P63/mmc ScAl3C3(0001) on Fd-3m ZnFe2O4(111)
functional: r2SCAN+rVV10
W_sep: 3.34 J/m^2
shortest film–substrate distance: 1.48 Å
dipole-induced potential shift at the interface: -3.35 eV

TiO2(110) [P42/mnm] covered by cubic ScNiSb(110)
functional: r2SCAN+rVV10
W_sep: 1.15 J/m^2
shortest film–substrate distance: 2.00 Å
dipole-induced potential shift at the interface: -0.856 eV

I4/mcm Ba3SiO5(110) on Cmcm Ta3N5(001), fit 2
functional: r2SCAN+rVV10 with HSE06 band edges
barrier height for holes going from Ba3SiO5 to Ta3N5: -0.151 eV
barrier height for electrons going from Ta3N5 to Ba3SiO5: 2.55 eV

trigonal SnSe2(0001) covered by hexagonal MgB2(10-10)
functional: r2SCAN+rVV10
shortest film–substrate distance: 2.06 Å
dipole-induced potential shift at the interface: -0.836 eV

hexagonal MnSb(10-10) covered by tetragonal CuAl2(110)
functional: r2SCAN+rVV10
W_sep: 1.30 J/m^2
shortest film–substrate distance: 2.60 Å
Φ(CuAl2) − Φ(MnSb): -0.343 eV

Nb(110) in contact with Ta2C(0001)
functional: r2SCAN+rVV10
W_sep: 5.42 J/m^2
work of adhesion Wad (at most 2γ_metal): 4.96 J/m^2
equilibrium contact angle: 0 degrees
vertical distance across the interface: 2.44 Å

L12 zirconium trialuminide (Pm-3m, cubic)
functional: r2SCAN
formation energy per atom: -0.50 eV/atom
lab value: ZrAl3 (I4/mmm): formation enthalpy -206 kJ/mol (at 298 K, by solution calorimetry)

tetragonal Ba2HfS4(001) covered by hexagonal Ru(0001)
functional: r2SCAN+rVV10
shortest film–substrate distance: 2.34 Å
dipole-induced potential shift at the interface: 2.77 eV

orthorhombic dicobalt silicide
functional: r2SCAN
density: 7.74 g/cm3
energy relative to competing phases: 4 meV atom⁻¹
cohesive energy: 5.02 eV/atom
DOS at the Fermi level: 0.47 per eV per atom
lab value: density 7.42 g/cm³ (α (orthorhombic))

rhombohedral InSe(0001) covered by hexagonal AuSn(10-10)
functional: r2SCAN+rVV10
shortest film–substrate distance: 2.97 Å
dipole-induced potential shift at the interface: -0.0268 eV

rhombohedral SrSn2As2(0001) covered by trigonal Ti6O(0001)
functional: r2SCAN+rVV10
W_sep: 1.83 J/m^2
shortest film–substrate distance: 2.57 Å
Φ(Ti6O) − Φ(SrSn2As2): 1.15 eV

Cd(0001) on BeAl2O4(100) (olivine structure)
functional: r2SCAN+rVV10
remark: this method failed a lab check: a work of adhesion's change between two substrates
W_sep: 1.18 J/m^2